Simulation summary

We ran SG4 on TaNb2V3Mn6 (Cmmm) and found that its volume is 12.7 Å³ per atom. When SrAg2PbCl6 (R-3, #148) (pressure: 3 GPa) is calculated with DFT-r2SCAN, the change in volume is -10.69 %. When NbZn2 (P6/mmm) is calculated with WC, the lowest optical phonon at the zone centre (negative if imaginary) is 78.82 cm⁻¹. We ran TASK on Ba2PtO4 (Pbam) and found that its hole mass (harmonic mean over directions) is 2.511 m_e. We ran PET-OMat-S (machine-learned potential) on full-Heusler TaFe2Al (Fm-3m) (+0.8% biaxial strain in the (110) plane) and found that its energy relative to the unstrained cell is 2.268 meV/atom and its mean in-plane stress, positive in tension is 3.472 GPa. We ran DFT-HSE06 on CoCuNi2 (P2/m, #10) (remark: doubtful: the cell isn't fully relaxed) and found that its magnetic moment is 0.91 μB per atom. When CdBeZn2O4 (I-42m, #121) is calculated with DFT-PBEsol, the hole mass (harmonic mean over directions) is 0.597 m_e, the shear modulus (Hill average) is 48.42 GPa, the Young's modulus (Hill average) is 130.8 GPa, the elastic constant C11 is 211.0 GPa and the elastic constant C12 is 135.2 GPa. When La2CoNiO6 (R-3) is calculated with HSEsol, the magnetic moment is 0.30 μB per atom. When ZrTiGeSi3 (C2, #5) is calculated with DFT-PBEsol, the volume is 15.5 Å³ per atom. When In2PbBr2I2 (C2/m, #12) is calculated with DFT-r2SCAN, the volume is 39.1 Å³ per atom. We ran DFT-HSE06 on Ga3Sb3Te4Se2 (P-1, #2) and found that its computed band gap is 0.00 eV. When SnPb2SiO8 (Cmmm) is calculated with DFT-HSE06, the computed smallest direct gap is 1.269 eV. When TaCu (P-6m2) (on the lattice of TaAl) is calculated with r²SCAN+D3(BJ)-ATM, the density of states within about 0.2 eV of the Fermi level is 0.604 states/eV per atom, the mean Fermi velocity is 4.314 10⁵ m/s, the Drude plasma energy (mean over directions) is 4.481 eV, the Drude plasma energy (in the basal plane) is 4.529 eV, the Drude plasma energy (along c) is 4.382 eV and the resistivity times mean free path, ρλ (mean over directions) is 12.26 10⁻¹⁶ Ω m². When TiIr6Rh (Fm-3m, #225) is calculated with DFT-PBEsol, the lowest optical phonon at the zone centre (negative if imaginary) is 100.4 cm⁻¹, the electron-phonon coupling constant λ is 0.314 and the electrons' mean free path at 300 K is 9.548 nm. When Ag3SO4F (P-43m, #215) is calculated with DFT-HSE06, the computed band gap is 2.62 eV. When wurtzite zinc telluride is calculated with DFT-HSE06 (remark: without LO-TO splitting), the highest zone-center phonon is 176 cm⁻¹. Experiment gives ZnTe (zinc blende, F-43m) a highest zone-centre phonon of 177 cm⁻¹ (single crystal, 300 K, off-resonance Raman).